Computed values

When ordered Ba$_{1.5}$Sr$_{1.5}$MoN$_4$ [P2$_1$2$_1$2$_1$] is calculated with r2SCAN, the formation energy is -1.1 eV per atom.

We ran r2SCAN on Mo$_3$Zn$_3$N [Fd$\bar{3}$m] and found that its formation energy is -0.2 eV per atom.

We ran r²SCAN+rVV10 on Sr$_2$GaSnN [P2$_1$/m] and found that its formation energy is -0.8 eV per atom.

When KCrTeO$_6$ [P312] is calculated with r2SCAN, the formation energy is -1.6 eV per atom.

When CaGdNi$_2$Zn [Imm2] is calculated with r2SCAN, the formation energy is -0.3 eV per atom.

We ran r²SCAN+rVV10 on PbS [P63/mmc] and found that its formation energy is -0.6 eV per atom. In the lab, PbS (cubic, Fm-3m) shows a formation enthalpy of -98.3 kJ/mol (298 K).

When Gd$_2$TeI$_2$ [R$\bar{3}$m] is calculated with r²SCAN+rVV10, the formation energy is -1.5 eV per atom.

We ran r2SCAN on RbAg$_2$Ca$_2$F$_7$ [C2/m] and found that its formation energy is -2.9 eV per atom.

When Yb$_4$Ni$_2$C$_5$ [Pmm2] is calculated with r2SCAN, the formation energy is -0.3 eV per atom.

When Zr$_6$SnO$_2$F$_{22}$ [P6$_3$mc] is calculated with r2SCAN, the formation energy is -3.9 eV per atom.

We ran r²SCAN+U+rVV10 on Sr2MnCl6 [P21/c] and found that its formation energy is -2.4 eV per atom.

We ran r2SCAN on Li$_5$CuS$_3$ [C2/c] and found that its formation energy is -1.3 eV per atom.

We ran r2SCAN on Ca2TiRuO6 [P21/c] and found that its formation energy is -2.8 eV per atom.

When SrLa$_2$Ge$_6$ [P6/mmm] is calculated with r2SCAN, the formation energy is -0.6 eV per atom.

When Sc3Ni2Ga [P4/mmm] is calculated with r2SCAN, the formation energy is -0.5 eV per atom.

We ran r²SCAN+rVV10 on La$_8$GeSe$_4$S$_3$ [R$\bar{3}$m] and found that its formation energy is -2.2 eV per atom.

When K2ZnBr4 [P21/m] is calculated with r²SCAN+rVV10, the formation energy is -1.6 eV per atom.

We ran r2SCAN on Y$_5$Ir$_2$O$_{12}$ [C2/m] and found that its formation energy is -2.9 eV per atom.

We ran r²SCAN+rVV10 on Ca4Te3I2 [C2/m] and found that its formation energy is -1.9 eV per atom.

We ran r²SCAN+U on Cu2AuF6 [C2/c] and found that its formation energy is -1.5 eV per atom.

We ran r2SCAN on Ca$_2$Ni$_4$IrSb$_3$ [P$\bar{4}$m2] and found that its formation energy is -0.4 eV per atom.

When ordered TiFeRhGa$_{0.5}$Al$_{0.5}$ [P$\bar{4}$m2] is calculated with r2SCAN, the formation energy is -0.7 eV per atom.

We ran r2SCAN on CsCl-type CaTl and found that its formation energy is -0.5 eV per atom. As measured, CaTl (Pm-3m) has a formation enthalpy of -39 kcal/mol (CsCl type, 298 K).

We ran r2SCAN on TaWMo [I4mm] and found that its formation energy is -0.2 eV per atom.

When LaMnO3 [Pm-3m] is calculated with r²SCAN+U, the formation energy is -3.0 eV per atom. Experimentally, LaMnO3 (Pnma) has a formation enthalpy of -1425 kJ/mol (298.15 K, experimental standard enthalpy).

We ran r2SCAN on Nb3Te2 [P21/m] and found that its formation energy is -0.3 eV per atom.

We ran r2SCAN on YZn$_{11}$ [I4$_1$/amd] and found that its formation energy is -0.2 eV per atom.

We ran r2SCAN on Ta$_5$VMo$_4$ [P4/mmm] and found that its formation energy is -0.2 eV per atom.

We ran r²SCAN+rVV10 on Ba$_4$Tb$_2$Cd$_3$S$_{10}$ [Cmc2$_1$] and found that its formation energy is -2.0 eV per atom.

We ran r2SCAN on V$_4$InGeC$_2$ [P$\bar{6}$m2] and found that its formation energy is -0.5 eV per atom.

We ran r2SCAN on MnRh2Se4 [Fd-3m] and found that its formation energy is -0.6 eV per atom.

We ran r2SCAN on NiRh$_2$B [Pnma] and found that its formation energy is -0.2 eV per atom.